Within r2SCAN, CdAg₂GeS₃Se [Cm] is found to have a modulus of rigidity (Hill average) of 15.82 GPa, a Young's modulus (Voigt–Reuss–Hill average) of 43.47 GPa, a ν_VRH of 0.374, a longitudinal wave speed cL in a polycrystal of 3.951 km/s and a polycrystalline shear wave velocity of 1.774 km/s.
Within r2SCAN+D3(BJ), NbTaS₄ [P2/m] is found to have a D(E) averaged from about 0.2 eV below to about 0.2 eV above EF of 0.535 states/eV per atom.
In experiments on unstrained Bi2Hg3S2Cl8 (C2/m), the volume is 26.40 Å³/atom (293 K, diffraction). Within r2SCAN+D3(BJ), Bi₂Hg₃S₂Cl₈ [C2/m] (+1.6% biaxial strain in the (100) plane) is found to have a V/N of 27.1 Å^3/atom.
Within r2SCAN+rVV10, ZrV2Se4Te2 [P3m1] (no spin) is found to have a calculated E_gap of 0.00 eV.